{"formula": "tetragonal La2Ir4Ge3Sb", "sg": "P-4m2, #115", "xc": "r2SCAN", "bulk modulus [GPa]": 157}
{"formula": "alpha-PdCl2", "sg": "Pnnm", "xc": "r²SCAN+rVV10", "bulk modulus [GPa]": 23}
{"formula": "orthorhombic lithium aluminum selenide", "sg": "Pna2_1, #33", "xc": "r2SCAN", "bulk modulus [GPa]": 40}
{"formula": "monoclinic C4HN5", "sg": "P2_1/c, #14", "xc": "r²SCAN+rVV10", "bulk modulus [GPa]": 17}
{"formula": "CoSi4", "sg": "I4/mmm", "xc": "r2SCAN", "bulk modulus [GPa]": 155}
{"formula": "orthorhombic SrLaMg4Pt2", "sg": "Amm2, #38", "xc": "r2SCAN", "bulk modulus [GPa]": 54}
{"formula": "beta-sodium ferrite", "xc": "r²SCAN+U", "bulk modulus [GPa]": 77}
{"formula": "Sr2Pd2Ga", "sg": "Immm", "xc": "r2SCAN", "bulk modulus [GPa]": 53}
{"formula": "monoclinic Sr4Ca", "sg": "C2/m, #12", "xc": "r2SCAN", "bulk modulus [GPa]": 12}
{"formula": "tetragonal LaGaAl3", "sg": "I4mm, #107", "xc": "r2SCAN", "bulk modulus [GPa]": 76}
{"formula": "delafossite cuprous chromite", "xc": "r²SCAN+U", "bulk modulus [GPa]": 174, "experimental value": "bulk modulus = 156.7 GPa (powder, high-pressure X-ray diffraction)"}
{"formula": "cubic LiGaRh4O8", "sg": "F-43m, #216", "xc": "r2SCAN", "bulk modulus [GPa]": 174}
{"formula": "double perovskite Ba2CoReO6", "xc": "r²SCAN+U", "bulk modulus [GPa]": 141}
{"formula": "cubic Cr2Co21B6", "sg": "Fm-3m, #225", "xc": "r2SCAN", "bulk modulus [GPa]": 212}
{"formula": "monoclinic SrFe3(P2O7)2", "sg": "P2_1/c, #14", "xc": "r²SCAN+U", "bulk modulus [GPa]": 96}
{"formula": "C6H4Br2", "sg": "P21/c", "xc": "r²SCAN+rVV10", "bulk modulus [GPa]": 11}
{"formula": "MoPd6Au", "sg": "P4/mmm", "xc": "r2SCAN", "bulk modulus [GPa]": 194}
{"formula": "tetragonal Ti2TaAl", "sg": "P4/mmm, #123", "xc": "r2SCAN", "bulk modulus [GPa]": 121}
{"formula": "cubic Cu6SnO8", "sg": "Fm-3m, #225", "xc": "r2SCAN", "bulk modulus [GPa]": 150}
{"formula": "monoclinic CrTiTe4", "sg": "P2/m, #10", "xc": "r²SCAN+rVV10", "bulk modulus [GPa]": 31}
{"formula": "rhombohedral SrNi2Cu", "sg": "R3m, #160", "xc": "r2SCAN", "bulk modulus [GPa]": 75}
{"formula": "orthorhombic La3Au4Si4", "sg": "Immm, #71", "xc": "r2SCAN", "bulk modulus [GPa]": 104}
{"formula": "tetragonal Sr2Ag4SbAs3", "sg": "P-4m2, #115", "xc": "r2SCAN", "bulk modulus [GPa]": 64}
{"formula": "tetragonal CeMnGe", "sg": "P4/nmm, #129", "xc": "r2SCAN", "bulk modulus [GPa]": 63}